1. wolframite-type NiWO4, +2% biaxial strain in the (010) plane: HSE06 largest spin moment on one atom 1.739 μB, median energy of the optical transitions 7.948 eV [experiment: NiWO4 (P2/c): ordered moment 2.25 μB (for Ni, by neutron diffraction, on a single crystal)]